As2Te3 (P2_1/c) by r2SCAN+rVV10 -> ΔHf 0.03 eV atom⁻¹; vs lab value: As2Te3 (C2/m): formation enthalpy -37.656 kJ/mol (298.15 K)
MgGa2SiAs4 (I-42m) by HSEsol -> ΔHf -0.41 eV atom⁻¹
AgAlAs4Si2 (I-4) by r2SCANh -> static dielectric constant ε0 12.6
Ba6Bi3F8Sr (P4/mmm) by r2SCAN+rVV10 -> calculated minimum direct band gap 0.40 eV
Hg2OSc2 (Fd-3m), (211) slab by r2SCAN+rVV10 -> surface energy γ 1.13 J/m^2
AsBiTe3 (R3m), temperature: 600, bands: hse06, carriers: holes, doping: 19 by strained cells' stresses (r2SCAN+rVV10) -> P-wave modulus (AMSET input) 58 GPa
OV (Cmcm) by Boltzmann equation in the hybrid HSE06 (remark: without scattering by spins) -> ratio of maximum to minimum directional lattice thermal conductivity at 300 K from the Boltzmann transport equation with HSE06 1.27, HSE06-BTE phonon thermal conductivity at 300 K, minimised over all directions 30.57 W/m-K, κl,avg (HSE06, T = 300 K) 33.6 W/m-K
S5Sb2Ti (C2/m) by r2SCAN+D4 -> B0 22 GPa
BSe2Zr3 (P6_3/mmc) by r2SCAN meta-GGA -> density 6.64 g cm⁻³, E_compound − E_competing phases -4 meV atom⁻¹, cohesive energy (E_coh) 6.07 eV atom⁻¹, electronic density of states at the Fermi level N(EF) 0.31 per eV per atom
Bi2MgPdRh2 (Cmmm), (201) slab by r2SCAN meta-GGA -> work function Φ 4.11 eV
L10 FePd (P4/mmm), (201) surface by r2SCAN meta-GGA -> surface energy γ 1.92 J/m^2
tangeite CaCuHO5V, temperature: 300 by Boltzmann equation in PET-OMat, on a structure that the potential relaxed and DFT didn't (remark: without scattering by spins) -> lattice thermal conductivity along the b axis at 300 K from the Boltzmann transport equation with a machine-learning potential 1.24 W/m-K, lattice thermal conductivity along [001] at 300 K obtained by solving the BTE with MLIP force constants 0.75 W/m-K
BeMg3Se4 (I-42m) by HSE06 hybrid DFT -> calculated Eg 3.73 eV
GaMg3O2 (P6_3/mmc) by r2SCAN meta-GGA -> density 3.95 g cm⁻³, E_compound − E_competing phases 121 meV atom⁻¹, cohesive energy (E_coh) 4.19 eV atom⁻¹, electronic density of states at the Fermi level N(EF) 0.10 per eV per atom
O5SeW (P2_1/m) by r2SCAN+D4 -> B0 61 GPa
GaGeAs (P3m1), temperature: 300 by Boltzmann equation in r2SCAN+rVV10 -> direction-averaged lattice thermal conductivity κL at 300 K from dispersion-corrected r2SCAN 40.2 W/m-K, smallest eigenvalue of the κL tensor at 300 K (r2SCAN-BTE) 37.85 W/m-K, max-to-min anisotropy ratio of the phonon thermal conductivity at 300 K from r²SCAN BTE calculations 1.09, average phonon linewidth-to-frequency ratio at 300 K from the Boltzmann transport equation with r2SCAN 0.51 %, coherence fraction κC/(κP + κC) at 300 K from r2SCAN BTE calculations 0.40 %
GeSi2As3 (Cm) by r2SCAN+rVV10 -> B0 37 GPa
CuTiV2 (P4/nmm) by r2SCAN meta-GGA -> calculated Eg 0.00 eV
MoSeTe (Pbca) by HSE06 hybrid DFT -> calculated minimum direct band gap 1.67 eV, density 6.56 g cm⁻³, E_compound − E_competing phases 11 meV atom⁻¹
AuPtTe4 (P-3m1) by r2SCAN+rVV10 -> minimum plasma energy ħω_p over all directions 3.40 eV, intraband plasma frequency maximised over crystal directions 4.53 eV, plasma frequency for light polarized along a 4.53 eV, plasma energy along the b direction 4.53 eV, ωp (E ∥ c) 3.40 eV, rms Fermi velocity 5.90 10⁵ m/s
AlLu2O6Sc (P2_1/c) by r2SCAN meta-GGA -> calculated Eg 5.24 eV
LiPtRhO4 (Imma) by r2SCAN meta-GGA -> average volume per atom 11.3 Å³/atom
MnSc4Zr3N8 (R-3m) by r2SCAN meta-GGA -> magnetic moment 0.00 Bohr magnetons per atom
PaRhSn (P-62m) by r2SCAN meta-GGA -> Fermi speed 1.87 10⁵ m/s
AgB3Mg2 (Cmcm), (170) slab by r2SCAN meta-GGA -> surface energy γ 1.33 J/m^2
Ba4FGe4H5Pd2Rh2Sr (Imm2) by r2SCAN meta-GGA -> ΔHf -0.97 eV atom⁻¹
rock-salt SSc (Fm-3m) by r2SCAN+rVV10 -> calculated Eg 0.00 eV; vs lab value: band gap 0 eV (a metal, no gap)
BaBiCoNiSb2Zr2 (P3m1) by r2SCAN meta-GGA -> shear modulus 48 GPa, modulus of elasticity 119 GPa
Ag3Au2K (P6/mmm) by r2SCAN meta-GGA -> ΔHf -0.15 eV atom⁻¹
K2P2Pd (Cmcm) by r2SCAN+rVV10 -> average volume per atom 26.4 Å³/atom; vs lab value: volume 26.05 Å³/atom (diffraction)
As4Cd2Ge (Pnma) by r2SCAN+rVV10 -> shear modulus 22 GPa, modulus of elasticity 59 GPa
Au2CaGa8 (I4/mmm), (105) slab by DFT (PBEsol) -> surface energy γ 0.78 J/m^2